Q: What does DFT-PBEsol give for a two-dimensional crystal of vanadium ditelluride (VTe$_{2}$)?
A: The work function is 4.6 eV.

Task: estimate the DFT (LDA) result for a two-dimensional crystal of ordered Sn$_{0.5}$Ge$_{0.5}$Bi$_{2}$Te$_{4}$ (remark: doubtful: the k-points may have missed a band edge, or a crossing of bands).
Answer: ionization energy 5.3 eV

Task: estimate the DFT-PBEsol result for CoNiAl$_{2}$ in Pm (+0.8% isotropic strain within the (001) plane).
Answer: net magnetic moment 0.1 μB/atom

Task: estimate the r²SCAN+rVV10 result for aluminum antimonide (AlSb) in F-43m.
Answer: shear modulus (Hill average) 32.01 GPa, Young's modulus (Hill average) 80.95 GPa, elastic constant C11 86.88 GPa, elastic constant C12 42.56 GPa and elastic constant C44 40.95 GPa
As measured, it has a shear modulus of 31.1 GPa (zincblende, isotropic polycrystal average), a Young's modulus of 83 GPa (polycrystal, 298 K), a C11 of 88.34 GPa (zinc blende, 296 K, ultrasound), a C12 of 44.27 GPa (single crystal, 300 K) and a C44 of 41.6 GPa (cubic ZnS structure).

Q: What does PBE+U give for Ba$_{3}$LaNiO$_{6}$ in R-3c?
A: The volume is 17 Å³/atom.

Task: estimate the DFT-r2SCAN result for Cd$_{2}$MgWO$_{6}$ in I4/m.
Answer: computed smallest direct gap 2.394 eV

Q: What does DFT-PBEsol give for Ti$_{4}$Al$_{2}$CN in P-3m1 (external pressure of 2.5 GPa)?
A: The volume is 13 Å³/atom.

Q: What does GFN1-xTB (tight binding) give for GaB$_{4}$N$_{3}$P$_{2}$ in R3m (+3% biaxial (0001) strain at constant perpendicular cell length)?
A: The computed band gap is 0.5 eV.

Q: What does LDA+U give for nickel dioxide (NiO$_{2}$) in R-3m?
A: The volume is 10 Å³/atom.

Q: What does DFT-PBEsol give for MgNb3 in Pm-3n?
A: The formation energy is 0.3 eV/atom.

Q: What does DFT-PBE give for PtCu3 in Pm-3m (on the lattice of PtNi3) (remark: doubtful)?
A: The mean Fermi velocity is 6.102 10⁵ m/s.

Q: What does DFT-PBEsol give for YIn2N3 in C2/c (-1.5% biaxial strain in the (001) plane)?
A: The energy relative to the unstrained cell is 7.077 meV/atom and the mean in-plane stress, positive in tension is -5.699 GPa.

Task: estimate the DFT-PBEsol result for ordered BaZr$_{0.5}$Ti$_{0.5}$O$_{3}$ in P4/mmm (+0.5% isotropic strain within the (100) plane) (remark: doubtful).
Answer: mean electron effective mass 0.66 m_e

Q: What does DFT-PBEsol give for TlInAs$_{2}$ in P4/mmm?
A: The density of states within about 0.2 eV of the Fermi level is 0.399 states/eV per atom and the mean Fermi velocity is 7.973 10⁵ m/s.

Q: What does MACE-MPA-0 (machine-learned potential) give for Ge2Si3C3Sn2 in P3m1 (remark: without LO-TO splitting)?
A: The highest zone-center phonon frequency is 663 cm-1.

Task: estimate the DFT-PBE result for ordered HfSi$_{0.75}$Ge$_{0.25}$ in P2/m (external pressure of 10 GPa).
Answer: volume 17 Å³/atom

Q: What does DFT-PBEsol give for PbTaGe2 in Pmm2 (remark: without LO-TO splitting)?
A: The highest zone-center phonon frequency is 255 cm-1.

Q: What does DFT (LDA) give for HfTiTaN3 in P3m1?
A: The volume is 10 Å³/atom.

Q: What does DFT-PBE give for gamma-silicon nitride in Fd-3m?
A: The lowest optical phonon at the zone centre (negative if imaginary) is 304.6 cm⁻¹, the mean electronic relative permittivity is 5.293, the long-wavelength refractive index (mean over directions) is 2.300 and the birefringence (extraordinary less ordinary index) is 0.000.
Measurements on Si3N4 (amorphous) find an electronic permittivity of 4.2 and a refractive index of 2 (at 1060 nm, 298 K).

Q: What does rSCAN give for stannite-type copper zinc silicon sulfide (remark: doubtful: it includes the strain energy of another functional's geometry)?
A: The formation energy is -0.7 eV/atom.

Q: What does DFT-PBEsol give for a two-dimensional crystal of ordered TiSTe$_{0.75}$Se$_{0.25}$ (remark: doubtful)?
A: The work function is 4.8 eV.

Q: What does DFT-PBEsol give for MgTe in F-43m?
A: The computed band gap is 2.3 eV.
When MgTe (F-43m) is measured, the band gap is 3.5 eV (quoted in the Experimental column of Table 1).

Q: What does DFT-PBE give for WMoRh$_{3}$Al$_{7}$ in P312?
A: The formation energy is -0.4 eV/atom.

Q: What does GW (G0W0 from PBE) give for 1T-HfS2 in P-3m1 (+2% uniaxial strain along [11-20])?
A: The computed smallest direct gap is 2.837 eV.

Q: What does DFT (LDA) give for perovskite rubidium manganese trifluoride (+2.4% isotropic strain within the (001) plane)?
A: The net magnetic moment is 0.0 μB/atom.

Q: What does DFT-PBEsol give for SnSi$_{2}$ in I-4m2 (-0.8% isotropic strain within the (110) plane)?
A: The energy relative to the unstrained cell is 1.192 meV/atom and the mean in-plane stress, positive in tension is -0.980 GPa.

Task: estimate the optB88-vdW result for ordered Mg$_{0.5}$Zn$_{0.5}$O in P-4m2 (+2.4% biaxial (001) strain at constant perpendicular cell length).
Answer: hole mass (harmonic mean over directions) 0.766 m_e, energy relative to the unstrained cell 11.07 meV/atom and mean in-plane stress, positive in tension 5.575 GPa

Q: What does PBE+U give for CoSn$_{2}$P$_{2}$O$_{10}$ in P2$_{1}$/c?
A: The lattice constant a is 7.570 Å, the lattice constant b is 7.791 Å, the lattice constant c is 7.411 Å and the β of the conventional cell is 119.0 °.

Q: What does r²SCAN+rVV10 give for MgAl$_{2}$PbO$_{6}$ in P4/mmm (remark: doubtful: the average over energy may be far from the value at the Fermi level itself, and can even change the other way)?
A: The density of states within about 0.2 eV of the Fermi level is 0.602 states/eV per atom.

Q: What does DFT-PBEsol give for ScYLu2O6 in R32 (at 4.5 GPa)?
A: The lattice constant a is 5.649 Å, the lattice constant c is 13.91 Å, the density is 7.512 g/cm³, the mean distance to the nearest neighbour is 2.065 Å and the mean distance from the Lu site to its 6 nearest neighbours is 2.146 Å.

Q: What does r²SCAN+rVV10 give for BaFe$_{2}$HfO$_{6}$ in P4/mmm?
A: The density of states within about 0.2 eV of the Fermi level is 0.471 states/eV per atom, the spin polarisation near the Fermi level is -54.37 % and the largest spin moment on one atom is 2.757 μB.

Task: estimate the DFT-PBEsol result for ZnO in Cmc21.
Answer: density 5.697 g/cm³, mean distance to the nearest neighbour 1.973 Å, lattice constant a 3.238 Å, lattice constant b 5.607 Å, lattice constant c 5.225 Å and mean distance from the Zn site to its 4 nearest neighbours 1.975 Å
Experiment gives ZnO (hexagonal, P63mc) a density of 5.7 g/cm³ (293 K).